DFT results

Within PBEsol, tetragonal GeSi3 (P-4m2, #115) ((100) in-plane biaxial strain of +1%) is found to have a unit-cell edge length c of 5.534 angstrom, a crystal density of 3.113 g/cm3, an average nearest-neighbor distance of 2.375 angstrom, a shortest Si–neighbor distance in the first coordination shell of 2.364 angstrom, a maximum distance from Si to its first-shell neighbors of 2.408 angstrom and an ε⊥ (normal to the (100) plane) of -0.485 %.

tetragonal CoAgCaAs2 (I-4m2, #119) ((110) in-plane biaxial strain of -2.25%) was studied in PBEsol (remark: not the ground state), where its ε⊥ (normal to the (110) plane) equals 3.376 %.

Within GFN1-xTB (tight binding), triclinic Si2GeN4 (P1, #1) (uniaxial strain ∥ [010]: +1%) is found to have an E(ε) − E(0) of 0.690 meV atom⁻¹ and a uniaxial tensile stress (negative in compression) of 2.014 GPa.

Within PBEsol, trigonal RuNb3N4 (P3m1, #156) ((0001) in-plane biaxial strain of +1.5%) is found to have an ε⊥ (normal to the (0001) plane) of -1.636 %.

Within AM05, orthorhombic BST50 (BaSrTi2O6) (Imm2, #44) is found to have a calculated bandgap energy of 2.00 eV. Measurements on BaSrTi2O6 (alloy, Pm-3m) find a band gap of 3.46 eV (film, optical absorption edge).

orthorhombic GaSBr (Pmmn, #59) was studied in HSE06, where its calculated lowest direct bandgap equals 2.379 eV.

Within revPBE, stishovite (silicon dioxide) is found to have a ΔEf of -2.40 eV per atom. Experiment gives SiO2 (P42/mnm) a formation enthalpy of -874.4 kJ/mol (stishovite, 298 K).

Within PBE, orthorhombic Nb2TaZr2N5 (Imm2, #44) is found to have a N(E) within ~0.2 eV of EF of 0.404 states/eV per atom.